Simulation summary

the sodium palladium phosphide Na3Pd20P6 (space group Fm-3m, no. 225) was studied in r2SCAN meta-GGA, where its atomic volume equals 15.2 A^3/atom.
Within r2SCAN meta-GGA, Sc3Se (space group P-6m2) is found to have an atomic volume of 23.5 A^3/atom.
Within r²SCAN+rVV10, rock-salt lanthanum monosulfide (space group Fm-3m, no. 225) (no spin) is found to have an E_f of -2.47 eV/atom. Measurements on LaS (Fm-3m) find a formation enthalpy of -109 kcal/mol, or -2.36 eV/atom (298 K).
boron subarsenide (B6As) was studied in HSE06 hybrid DFT, where its calculated E_g^dir equals 3.58 eV. Experiment gives B6As (R-3m) a smallest direct gap of 3.46 eV (film, room-temperature spectroscopic ellipsometry).